Cd₄SnSiO₈ in P2/m (P = 1.5 GPa) was studied in MACE-MPA-0 (machine-learned potential), where its average volume per atom equals 12.2 Å³/atom.

Within DFT-LDA, NbMnAs in P-62m (remark: not the ground state; doubtful: it relaxed to a cell whose proportions differ from the given one's by over 8%) is found to have an average volume per atom of 13.6 Å³/atom.

Mg4CuGa in I422 was studied in PET-MAD-S 1.6 (machine-learned potential), where its average volume per atom equals 18.9 Å³/atom.

PdInF₆ in P1̄ was studied in r2SCAN meta-GGA, where its average volume per atom equals 13.6 Å³/atom.

Within SevenNet-0 (machine-learned potential), L10 FeNi in P4/mmm (at 2 GPa) is found to have an average volume per atom of 11.1 Å³/atom. In experiments on FeNi (P4/mmm) at ambient pressure, the volume is 11.49 Å³/atom (diffraction).

RuPdGe₂Si₂ in R3̄m was studied in GGA-PBEsol, where its average volume per atom equals 16.2 Å³/atom.

Within HSE06 hybrid DFT, NiCo₆Ag in P4/mmm (P = 3 GPa) (remark: doubtful: the cell isn't fully relaxed) is found to have an average volume per atom of 12.4 Å³/atom.

CaPtGa₆ in P4/mmm (biaxially strained by +1% in the (001) plane) was studied in GGA-PBEsol, where its average volume per atom equals 19.0 Å³/atom.

CuAg₃V₄O₁₂ in Immm (biaxially strained by +3% in the (001) plane) was studied in GGA-PBEsol, where its average volume per atom equals 10.3 Å³/atom.

Within GGA-PBEsol, UAgSb₂ in P4/nmm is found to have an average volume per atom of 23.1 Å³/atom.

LuAgMo₂O₈ in P3̄m1 was studied in HSE06 hybrid DFT, where its average volume per atom equals 16.9 Å³/atom.

Ni12In3Sn in P4/mmm was studied in HSEsol (remark: doubtful), where its average volume per atom equals 12.5 Å³/atom.

monoclinic tetrathiafulvalene (C₆H₄S₄) was studied in PET-OMAD-S+D3(BJ) (machine-learned potential), where its average volume per atom equals 12.3 Å³/atom. In experiments on C6H4S4 (P21/c), the volume is 14.38 Å³/atom (290 K, diffraction).

TiSn₃SSe₇ in P3m1 (P = 3 GPa) was studied in PET-MAD-S 1.6+D3(BJ) (machine-learned potential), where its average volume per atom equals 23.0 Å³/atom.

Ti₃Al (trititanium aluminide) in Pm3̄n was studied in HISS, where its average volume per atom equals 16.7 Å³/atom. In the lab, Ti3Al (P63/mmc) shows a volume of 16.72 Å³/atom (300 K, diffraction).

Within PET-MAD-S 1.6 (machine-learned potential), W₄Ir₂PtAg in Pmm2 (biaxially strained by -1% in the (001) plane) is found to have an average volume per atom of 15.1 Å³/atom.

Nb3W3Ga2 in R32 (+1.5% biaxial strain in the (11-20) plane) was studied in GGA-PBEsol, where its average volume per atom equals 16.2 Å³/atom.

Within r2SCAN meta-GGA, Sr₂HfTiSe₆ in P4mm is found to have an average volume per atom of 26.9 Å³/atom.

Within r2SCAN+rVV10, W₂Pb₂S₅Se₃ in P3m1 (P = 1.5 GPa) is found to have an average volume per atom of 21.5 Å³/atom.

NbPd₂ in Immm (biaxially strained by +1.2% in the (001) plane) was studied in GGA-PBEsol, where its average volume per atom equals 15.5 Å³/atom.

Within vdW-DF2, PbWO₄ (lead tungsten oxide) in I4₁/amd is found to have an average volume per atom of 18.6 Å³/atom. As measured, PbWO4 (I41/a) has a volume of 14.87 Å³/atom (1 K, diffraction).

SnAl₂GeP₄ in Amm2 (100% unlike-species pairs, Amm2 ordering) was studied in GGA-PBEsol, where its average volume per atom equals 20.6 Å³/atom.

Within GGA-PBEsol, K₂In₂S₃Te in C2 (biaxially strained by +2% in the (010) plane) is found to have an average volume per atom of 32.0 Å³/atom.

Within MACE-MPA-0 (machine-learned potential), ScOs₂Ge₂ in I4/mmm is found to have an average volume per atom of 17.4 Å³/atom.

Within MS-B86bl, Zr₂Al₃ in Fdd2 (biaxially strained by -2% in the (001) plane) is found to have an average volume per atom of 18.3 Å³/atom.

Within GGA-PBEsol, cubic perovskite lanthanum indium oxide is found to have an average volume per atom of 14.0 Å³/atom. In the lab, LaInO3 (Pnma) shows a volume of 13.97 Å³/atom (295 K, diffraction).

Zr4C2PSe in P-6m2 was studied in HSE06 hybrid DFT, where its average volume per atom equals 15.9 Å³/atom.

Within vdW-DF2, In₃GaSb₄Se₄Te₈ in Pm (remark: doubtful: this method may have relaxed the cell to another structure than the given one) is found to have an average volume per atom of 35.2 Å³/atom.

C6H6Br2N2O in P-1 was studied in HSE06+D3, where its average volume per atom equals 12.4 Å³/atom.

W₂Pt₂S₆TeSe in Cm was studied in GGA-PBEsol, where its average volume per atom equals 19.5 Å³/atom.

Within EAM (force field), MoNiAg₂Al₆ in Amm2 (remark: doubtful: it relaxed to a cell whose proportions differ from the given one's by over 8%) is found to have an average volume per atom of 16.8 Å³/atom.

SrCuGa in P6₃/mmc was studied in r2SCAN meta-GGA, where its average volume per atom equals 23.8 Å³/atom.